Within r2SCAN, La4As2SSe2 in C2/m (+2% uniaxial strain along [010]) is found to have a calculated bandgap of 0.00 eV. Within BEEF-vdW, CoAgAl6 in R-3 is found to have a cell volume per atom of 19.0 Å^3/atom. Within OFR2, monoclinic Na$_{2}$Co$_{2}$TeO$_{6}$ is found to have a net spin moment of 0.55 Bohr magnetons per atom. Within HSE06, FeIrO$_{4}$ in No. 109 is found to have a cell volume per atom of 9.6 Å^3/atom. Sc$_{4}$AgCu$_{2}$Zn in No. 166 was studied in PBEsol, where its elastic constant C$_{33}$ equals 160.7 GPa, its elastic constant C$_{44}$ equals 34.64 GPa, its ν$_{VRH}$ equals 0.315, its speed of sound (longitudinal, polycrystalline) equals 5.062 km/s, its transverse sound velocity v$_{t}$ of the polycrystalline aggregate equals 2.628 km/s and its θ$_{D}$ from elastic constants equals 336.5 K. Within r2SCAN+rVV10, HfPt2Se6 in C2/m is found to have a ⟨d$_{NN}$⟩ (Hf site, 6-fold coordination) of 2.663 Å. Within MVS, α′-Ag$_{3}$In (+3.6% strain along [111], no Poisson relaxation) is found to have a DOS within ~0.2 eV of E$_{F}$ of 0.293 states/eV per atom and an average v$_{F}$ of 12.66 10⁵ m/s. Within optB88-vdW, PoSe$_{2}$ in No. 12 is found to have a cell volume per atom of 29.2 Å^3/atom. Within PBEsol, TaGe$_{2}$ in No. 62 (remark: doubtful: two programs disagree under PBEsol) is found to have a 589 nm extinction coefficient of 1.428. Within WC, AlGaS$_{2}$Te in No. 78 (remark: doubtful: it includes the strain energy of another functional's geometry) is found to have a total energy with respect to the Pmm2-ordered phase of 0.284 meV per atom. Lu$_{2}$NO in No. 166 (lattice parameters set to Sc$_{2}$NO values) was studied in r2SCAN, where its calculated bandgap equals 0.00 eV. Xe in No. 229 was studied in HISS, where its strong-absorption edge at α = 10 × 10⁴ cm⁻¹ equals 8.451 eV, its optical reflectivity at a wavelength of 589 nm equals 4.046 %, its 589 nm refractive index equals 1.504, its 589 nm extinction coefficient equals 0.000, its 193 nm refractive index equals 1.670 and its 193 nm extinction coefficient equals 0.000. Experiment gives Xe (solid, Fm-3m) a refractive index of 1.49 (at 488 nm, 60 K). Within HISS, Mg$_{4}$Pt$_{2}$PdZn in No. 166 is found to have a cell volume per atom of 16.0 Å^3/atom. Within optPBE-vdW, Zn2SbMn3O8 in R-3m (remark: not the ground state) is found to have a cell volume per atom of 12.0 Å^3/atom. WPd$_{2}$Au in No. 166 was studied in LAK, where its DOS within ~0.2 eV of E$_{F}$ equals 0.757 states/eV per atom and its average v$_{F}$ equals 4.993 10⁵ m/s. CuCr$_{2}$S$_{4}$ in No. 141 (+2% biaxial strain parallel to (001)) was studied in PBEsol, where its DOS within ~0.4 eV of E$_{F}$ equals 0.443 states/eV per atom, its spin polarization ratio near the Fermi energy equals 80.28 %, its largest local magnetic moment (spin contribution) equals 2.651 μB, its energy relative to the unstrained structure equals 5.864 meV per atom and its half-trace of the in-plane stress tensor (compression negative) equals 2.954 GPa. Within PBEsol, Co$_{7}$Al in No. 225 is found to have an elastic constant C$_{44}$ of 140.8 GPa, a largest local magnetic moment (spin contribution) of 1.409 μB, a magnetocrystalline anisotropy energy E$_{MCA}$ (positive favors an easy axis) of 0.000 meV per atom, a MAE density (easy axis if positive) of 0.000 MJ/m³, a M$_{orb}$ for the most magnetic atomic species of 0.067 μB and a ν$_{VRH}$ of 0.319. C$_{8}$H$_{8}$BrNSe$_{2}$ in No. 4 was studied in r2SCAN+D3(BJ), where its calculated direct band gap equals 1.716 eV. IrSb in No. 225 was studied in r2SCAN, where its formation energy equals 0.18 eV atom⁻¹. SrNiO2 in P4/mmm was studied in optB88-vdW, where its cell volume per atom equals 13.0 Å^3/atom. When SrNiO2 (Cmcm) is measured, the volume is 14.34 Å³/atom (diffraction). Within PBEsol, FeCo$_{9}$Pt$_{2}$ in No. 156 is found to have a DOS within ~0.4 eV of E$_{F}$ of 0.992 states/eV per atom, a spin polarization ratio near the Fermi energy of -49.72 % and a largest local magnetic moment (spin contribution) of 2.643 μB. Pb2Cd2SnSe5 in P-1 (P-1 order with 60% unlike pairs) was studied in PBEsol, where its cell volume per atom equals 25.5 Å^3/atom. PbTaNbV$_{2}$O$_{11}$ in No. 160 (-2% biaxial strain parallel to (0001)) was studied in r2SCAN, where its cell volume per atom equals 14.9 Å^3/atom. Li$_{4}$Sr$_{4}$Bi$_{3}$Sb in No. 107 was studied in PBEsol (remark: doubtful), where its m$_{e}$* equals 0.15 mₑ.